| Crystal | Symmetry | Case | Theory | Remark | Result | experiment |
|---|---|---|---|---|---|---|
| trigonal Ti2HfPb3O9 | P-3m1, no. 164 | - | DFT (r2SCAN) | - | mh* (harmonic average over directions) 0.495 m₀ | - |
| rhombohedral GaV3Nb3Ge | R3, no. 146 | - | DFT-LDA | - | density of electronic states g(E) within roughly 0.2 eV on either side of the Fermi level 1.569 states/eV per atom | - |
| MnNiP | P-62m | - | DFT (PBE) | - | cell volume per atom 11 A^3/atom | - |
| monoclinic NiPt3Ge2Si2 | Pm, no. 6 | [001] axis strained uniaxially by +2.4% | DFT (PBEsol) | - | unit cell dimension a 5.479 angstrom; lattice parameter b 7.129 angstrom; c-axis lattice parameter 6.135 angstrom; density 11.72 g/cc; mean nearest-neighbor separation 2.406 angstrom; minimum first-shell coordination distance d_min of Si 2.348 angstrom | - |
| epsilon-FeSi | P213 | +1.6% biaxial strain in the (001) plane, other dimensions held | DFT (PBEsol) | doubtful: the gap is so narrow that the bands may be crossed or inverted | theoretical direct gap Eg,dir 0.141 eV | unstrained FeSi (cubic FeSi (B20), P213): smallest direct gap = 0.07 eV (single crystal, 7 K, spectroscopic ellipsometry) |
| ZrNiGe2 | Pmc21 | - | PET-OMat-S (machine-learned potential) | - | cell volume per atom 17 A^3/atom | - |
| Au5HCl4 | I4/mmm | - | B3LYP | - | theoretical direct gap Eg,dir 1.230 eV | - |
| orthorhombic GaY3O6 | Cmc2_1, no. 36 | - | PBE0@PBE | - | theoretical energy band gap 6.3 eV | band gap = 5.49 eV (powder, UV-visible absorption) |
| monoclinic Ti5Te2Se2 | C2/m, no. 12 | ε_biax = -3.6% in the (100) plane | DFT (PBEsol) | - | cell volume per atom 18 A^3/atom | - |
| orthorhombic HgCdBa2Se4 | Pmn2_1, no. 31 | - | MACE-MPA-0 (machine-learned potential) | - | formation energy per atom -1.2 eV atom⁻¹ | - |
| ilmenite-type sodium niobium oxide | R-3, no. 148 | - | GLLB-SC | - | theoretical energy band gap 6.8 eV | NaNbO3 (Pbcm): band gap = 3.4 eV (photoconductivity) |
| tetragonal AgNa2InO2 | I4mm, no. 107 | - | MACE-MPA-0+D3(BJ) (machine-learned potential) | without LO-TO splitting | highest-frequency Γ mode without LO–TO splitting 495 cm⁻¹ | - |
| LiRuN | P63mc | - | TPSS | - | cell volume per atom 13 A^3/atom | - |
| scheelite strontium tungstate | - | [001] axis strained uniaxially by +3.6% | optB88-vdW | - | mh* (harmonic average over directions) 2.447 m₀ | - |
| trigonal Al3GaN4 | P3m1, no. 156 | - | vdW-DF-cx | - | cell volume per atom 11 A^3/atom | - |
| tetragonal Pb2ScSbO6 | P4/mmm, no. 123 | ε_biax = +1.2% in the (100) plane | MACE-MPA-0 (machine-learned potential) | - | cell volume per atom 14 A^3/atom | - |
| Sr2TiZrO6 | I4/m | - | DFT (PBEsol) | doubtful: it includes the strain energy of another functional's geometry | formation energy per atom -3.3 eV atom⁻¹ | - |
| Ca2TiSiO6 | Fm-3m | +1.2% uniaxial strain along [001] | PET-OMat-S (machine-learned potential) | - | strain energy Es 1.190 meV/atom; applied uniaxial stress (σ > 0 for tension) 3.011 GPa | - |
| monoclinic AlInCu2O4 | P2/m, no. 10 | [010] axis strained uniaxially by -0.75% | DFT (PBEsol) | - | strain energy Es 0.437 meV/atom; applied uniaxial stress (σ > 0 for tension) -1.341 GPa | - |
| monoclinic InCu2ScO4 | C2/m, no. 12 | ε_biax = -4.5% in the (010) plane | DFT (PBEsol) | doubtful | mh* (harmonic average over directions) 1.689 m₀ | - |
| trigonal Co8AlMo2Ti | P3m1, no. 156 | - | EAM (force field) | - | isotropic shear modulus μ (Hill approximation) 53.59 GPa; polycrystalline Young's modulus (Hill) 143.9 GPa; C11 241.4 GPa; C12 114.0 GPa; C13 105.6 GPa; C33 238.5 GPa | - |
| hexagonal Bi2CoHf6 | P-62m, no. 189 | ε_biax = +3% in the (0001) plane | PET-OMAD-S (machine-learned potential) | - | strain energy Es 16.35 meV/atom; half-trace of the in-plane stress tensor (compression negative) 4.302 GPa | - |
| monoclinic NiFeW4B4 | C2/m, no. 12 | ε_biax = +1.5% in the (100) plane | MACE-MPA-0 (machine-learned potential) | - | strain energy Es 9.301 meV/atom; half-trace of the in-plane stress tensor (compression negative) 9.301 GPa | - |
| trigonal MoPtS2Te2 | P3m1, no. 156 | - | PBE+D3(BJ) | - | formation energy per atom -0.3 eV atom⁻¹ | - |